We ran r2SCAN on SrZrPd2 in P4/mmm (-1.5% biaxial strain in the (001) plane) (remark: doubtful: the k-mesh, or the interpolation on it, may be too coarse) and found that its c is 7.518 Å, its ρ is 7.486 g/cm³ and its out-of-plane strain normal to (001) is 1.317 %.

We ran r2SCAN on ilmenite cadmium metastannate (+1.2% equibiaxial strain in (10-10)) and found that its c is 15.20 Å, its ρ is 7.035 g/cm³, its average nearest-neighbor distance is 2.091 Å, its shortest Cd–neighbor distance in the first coordination shell is 2.232 Å, its first-shell Cd bond distance (max.) is 2.502 Å and its out-of-plane strain normal to (10-10) is -1.061 %. As measured, unstrained CdSnO3 (R-3) has a = 5.453, c = 14.96 Å. As measured, unstrained CdSnO3 (perovskite type, Pnma) has a density of 7.615 g/cm³ (X-ray cell volume).

When Sr3Ag2Mg2P4 in P-3m1 (+2% equibiaxial strain in (10-10)) is calculated with r2SCAN, the c is 15.88 Å, the ρ is 4.088 g/cm³, the average nearest-neighbor distance is 2.743 Å, the shortest Sr–neighbor distance in the first coordination shell is 3.169 Å, the first-shell Sr bond distance (max.) is 3.739 Å and the out-of-plane strain normal to (10-10) is -1.038 %.

We ran r2SCAN on Ga4Te3Se3 in P1 (at 8 GPa) (remark: doubtful: two programs disagree under PBEsol) and found that its c is 6.709 Å.

We ran r2SCAN on ScAu4 in I4/m (under uniaxial strain of +1.6% in the [110] direction) and found that its c is 4.015 Å, its ρ is 15.55 g/cm³, its average nearest-neighbor distance is 2.880 Å, its shortest Au–neighbor distance in the first coordination shell is 2.872 Å, its first-shell Au bond distance (max.) is 3.054 Å and its ⟨ε_⊥⟩ is -0.572 %.

We ran r2SCAN on molybdenum(III) oxide in R-3c (under uniaxial strain of +1.5% in the [11-20] direction) and found that its c is 16.73 Å, its ρ is 7.572 g/cm³, its average nearest-neighbor distance is 2.049 Å, its shortest O–neighbor distance in the first coordination shell is 2.048 Å and its first-shell O bond distance (max.) is 2.133 Å.

When CaBi2SnO6 in R3 (under uniaxial strain of +0.5% in the [11-20] direction) is calculated with r2SCAN, the c is 14.80 Å, the ρ is 7.532 g/cm³, the average nearest-neighbor distance is 2.136 Å, the shortest Bi–neighbor distance in the first coordination shell is 2.228 Å, the first-shell Bi bond distance (max.) is 2.643 Å and the ⟨ε_⊥⟩ is -0.227 %.

When Ag2CdI4 in I-42m (+2.4% biaxial strain in the (100) plane) is calculated with r2SCAN, the c is 13.02 Å, the ρ is 5.071 g/cm³, the average nearest-neighbor distance is 2.833 Å, the shortest Ag–neighbor distance in the first coordination shell is 2.850 Å, the first-shell Ag bond distance (max.) is 2.857 Å and the out-of-plane strain normal to (100) is -3.274 %.

We ran HSE06 on MgBeGe2P4 in I-4 (+2% biaxial strain in the (110) plane) and found that its c is 10.92 Å, its ρ is 3.105 g/cm³, its average nearest-neighbor distance is 2.296 Å, its shortest P–neighbor distance in the first coordination shell is 2.219 Å, its first-shell P bond distance (max.) is 2.504 Å and its out-of-plane strain normal to (110) is -1.103 %.

We ran r2SCAN on Na2LiAu3C6 in R32 (remark: doubtful: two programs disagree under PBEsol) and found that its c is 15.54 Å and its mean bond length at the Au site for 2-fold coordination is 1.978 Å.

We ran r2SCAN on MnCo3Ga4 in P4/mmm (remark: doubtful) and found that its c is 12.02 Å.

When KAgCu2Br4 in I222 is calculated with r2SCAN (remark: doubtful: two programs disagree under PBEsol), the c is 8.190 Å.